Calculated properties

Experimentally, Ag1 C1 N1 S1 (C2/c) has a volume of 17.71 Å³/atom (diffraction). Calculations on Ag1 C1 N1 S1 [Cm, monoclinic] with HSE06 yield an atomic volume of 24 Å³ per atom.
Calculations on Ni1 O6 Sr1 Te1 [P312, trigonal] ((0001)-plane biaxial strain: +1.2%) with r²SCAN yield an atomic volume of 13 Å³ per atom.
With r2SCAN+rVV10, we obtain for Mo3 S8 Te1 [R-3m, rhombohedral] an atomic volume of 21 Å³ per atom.
With HSEsol, we obtain for MgZn5O6 [P-3m1] (at 3 GPa) an atomic volume of 9 Å³ per atom.
As measured, unstrained SiC (F-43m) has a volume of 10.35 Å³/atom (diffraction). Calculations on beta-SiC ((110)-plane biaxial strain: +1%) with AM05 yield an atomic volume of 11 Å³ per atom.
With HSE12s, we obtain for Ni2 Pt7 [P-31m, trigonal] ((11-20)-plane biaxial strain: +2.4%) (remark: doubtful) an atomic volume of 15 Å³ per atom.
With SOGGA11, we obtain for BaGa [C2/m] (remark: doubtful) an atomic volume of 46 Å³ per atom.
With AM05, we obtain for Ag1 Cs3 Mo1 O8 W1 [P3m1, trigonal] an atomic volume of 20 Å³ per atom.
In experiments on SrAl2O4 (P21), the volume is 13.71 Å³/atom (diffraction). With rigid-ion Morse (force field), we obtain for SrAl2O4 [Ama2] an atomic volume of 14 Å³ per atom.
With SevenNet-l3i5 (machine-learned potential), we obtain for Rh3 Sn1 [I4/mmm, tetragonal] ((100)-plane biaxial strain: -1%) an atomic volume of 16 Å³ per atom.
In the lab, unstrained Au (Fm-3m) shows a volume of 16.88 Å³/atom (293 K, diffraction). With r2SCAN+SOC, we obtain for face-centered cubic Au (+1.5% [001] uniaxial strain) (remark: doubtful: the k-mesh, or the interpolation on it, may be too coarse) an atomic volume of 17 Å³ per atom.
Calculations on Al4 As2 N1 P1 [Amm2, orthorhombic] with HISS yield an atomic volume of 18 Å³ per atom.
With LDA, we obtain for PtCu2Al2 [P3m1] an atomic volume of 14 Å³ per atom.
Calculations on Ta2Nb2AsP3 [Pmm2] with r²SCAN yield an atomic volume of 16 Å³ per atom.
Calculations on Ba1 Cu2 Rh1 [R3m, rhombohedral] with LDA yield an atomic volume of 21 Å³ per atom.
With r²SCAN, we obtain for In2 S1 Se2 [I41md, tetragonal] an atomic volume of 34 Å³ per atom.
With CHGNet 0.3.0 (machine-learned potential), we obtain for TaW5 [Cmmm] (at 1.5 GPa) an atomic volume of 16 Å³ per atom.
With vdW-DF2, we obtain for ordered Mg0.8Zn0.2Te [R3m, rhombohedral] an atomic volume of 35 Å³ per atom.
Calculations on N5 Ta2 V2 Zr1 [P3m1, trigonal] with HSE06 yield an atomic volume of 10 Å³ per atom.
Calculations on ordered Sn1.5Ge1.5C2 [R3m, rhombohedral] with PBEsol yield an atomic volume of 16 Å³ per atom.
Experiment gives Cl4 Pb1 (C2/c) at ambient pressure a volume of 30.40 Å³/atom (150 K, diffraction). Calculations on Cl4 Pb1 [C2/c, monoclinic] (pressure: 3 GPa) with r2SCAN+D3(BJ) yield an atomic volume of 25 Å³ per atom.
With HSE06, we obtain for Cd1 Mg2 S1 Te2 [C222, orthorhombic] an atomic volume of 27 Å³ per atom.
With SevenNet-0 (machine-learned potential), we obtain for C1 Li1 O3 [R-3c, rhombohedral] an atomic volume of 11 Å³ per atom.
Calculations on CdHg2Zn2Te5 [R3m] with PET-OMat-S (machine-learned potential) yield an atomic volume of 34 Å³ per atom.